Computed values

PET-OMAD-S (machine-learned potential) run on HfZr2TaN4 (P3m1) finished: volume = 11.3 Å³/atom
AM05 run on ordered Hg0.375Zn0.625S (P3m1), +2% biaxial strain in the (0001) plane finished: volume = 22.4 Å³/atom
PBEsol run on LiLaCdAs2 (Pmmm), at 5 GPa finished: volume = 19.7 Å³/atom
vdW-DF run on Ni4MgGe (P-6m2), at 15 GPa finished: volume = 11.7 Å³/atom
PET-MAD-S 1.6 (machine-learned potential) run on CsH2PO4 (P21/m) finished: volume = 14.5 Å³/atom; vs measured: volume = 14.67 Å³/atom (diffraction)
PBE run on SC16 gallium arsenide (Pa-3), at 3 GPa finished: volume = 21.1 Å³/atom; vs measured: GaAs (F-43m) at ambient pressure: volume = 22.59 Å³/atom (diffraction)
PBE+D3(BJ) run on GaTaSe4 (P2/m), -1.5% uniaxial strain along [001] finished: volume = 22.3 Å³/atom
PBEsol run on K2CuBiI6 (Fm-3m) finished: volume = 40.6 Å³/atom
PBE run on TiTaAl2 (Pmmm), at 6 GPa finished: volume = 15.8 Å³/atom
MACE-MPA-0 (machine-learned potential) run on AlBN2 (P3m1), at 20 GPa finished: volume = 7.7 Å³/atom
r2SCAN run on Sn3SiO8 (C2/m) finished: volume = 10.9 Å³/atom
PBEsol run on FeF2 (P42/mnm), +1% uniaxial strain along [110] (remark: not the ground state) finished: volume = 11.8 Å³/atom; vs measured: unstrained FeF2 (P42/mnm): volume = 12.16 Å³/atom (diffraction)
LDA run on stannite CuZn2GaS4 finished: volume = 18.3 Å³/atom; vs measured: volume = 19.03 Å³/atom (299 K, diffraction)
PET-MAD-S 1.6 (machine-learned potential) run on ordered InTe0.6S0.4 (I4/mmm) finished: volume = 27.3 Å³/atom
PET-OMat-S (machine-learned potential) run on ordered Mg0.75Zn0.25O (Cmmm), -2.4% uniaxial strain along [010] finished: volume = 9.7 Å³/atom
PET-MAD-S 1.6 (machine-learned potential) run on Ba3GeSe4 (Pm-3m) finished: volume = 33.7 Å³/atom
PBEsol run on rock-salt titanium carbide (Fm-3m) finished: volume = 9.9 Å³/atom; vs measured: volume = 10.13 Å³/atom (diffraction)
PET-OMat-S (machine-learned potential) run on NbZrSi2O8 (Amm2), at 1.5 GPa (remark: doubtful: it relaxed to a cell whose proportions differ from the given one's by over 8%) finished: volume = 11.7 Å³/atom
rVV10 run on wurtzite tin carbide (P63mc) finished: volume = 16.9 Å³/atom
PBE run on Fe2MnNi (P3m1) finished: volume = 10.7 Å³/atom
PBEsol run on KBi2 (Fd-3m) finished: volume = 35.2 Å³/atom
MACE-MPA-0 (machine-learned potential) run on Ni2GeSi (Pmm2) (remark: doubtful) finished: volume = 12.3 Å³/atom
PBE+D3 run on Na3As (Fm-3m), -1.5% uniaxial strain along [110] finished: volume = 21.7 Å³/atom; vs measured: unstrained Na3As (P63/mmc): volume = 25.17 Å³/atom (diffraction)
PBEsol run on Cs2NaYCl6 (cesium sodium yttrium chloride) (P4/mmm), at 8 GPa finished: volume = 24.6 Å³/atom; vs measured: Cs2NaYCl6 (Fm-3m) at ambient pressure: volume = 30.97 Å³/atom (diffraction)